Simulation summary

Task: estimate the DFT-LDA result for Ca$_2$La$_4$Sn$_2$CN [#139].
Answer: density of states within about 0.2 eV of the Fermi level 0.342 states/eV per atom

Q: What does r²SCAN give for Lu$_3$LiAl$_2$ [#123]?
A: The density of states within about 0.2 eV of the Fermi level is 0.468 states/eV per atom.

Task: estimate the r²SCAN+D3(BJ) result for rock-salt NbC.
Answer: density of states within about 0.2 eV of the Fermi level 0.347 states/eV per atom, mean Fermi velocity 8.518 10⁵ m/s, Drude plasma energy (mean over directions) 7.721 eV and resistivity times mean free path, ρλ (mean over directions) 7.125 10⁻¹⁶ Ω m²

Task: estimate the r²SCAN result for WPtAu [#107].
Answer: density of states within about 0.2 eV of the Fermi level 0.488 states/eV per atom, mean Fermi velocity 5.946 10⁵ m/s, Drude plasma energy (mean over directions) 5.783 eV, Drude plasma energy (in the basal plane) 6.144 eV, resistivity times mean free path, ρλ (mean over directions) 10.15 10⁻¹⁶ Ω m² and resistivity times mean free path, ρλ (in the basal plane) 9.026 10⁻¹⁶ Ω m²

Task: estimate the HSE result for Zr$_2$AgGa [#123].
Answer: density of states within about 0.2 eV of the Fermi level 0.736 states/eV per atom and mean Fermi velocity 4.194 10⁵ m/s

Q: What does DFT-LDA give for Pt2B [Fm-3m]?
A: The density of states within about 0.2 eV of the Fermi level is 0.236 states/eV per atom, the mean Fermi velocity is 11.52 10⁵ m/s and the energy relative to the Pnnm structure is 29.15 meV/atom.

Q: What does GGA-PBEsol give for NaK4NBr2 [R-3m]?
A: The density of states within about 0.2 eV of the Fermi level is 0.520 states/eV per atom.

Task: estimate the r²SCAN+rVV10 result for Mn2AlB2 MAB phase [Cmmm] (+1% biaxial strain in the (001) plane).
Answer: density of states within about 0.2 eV of the Fermi level 0.318 states/eV per atom, spin polarisation near the Fermi level 57.16 % and largest spin moment on one atom 0.551 μB
In the lab, unstrained Mn2AlB2 (Cmmm) shows an ordered moment of 0.71 μB (for Mn, 1.6 K, neutron powder diffraction).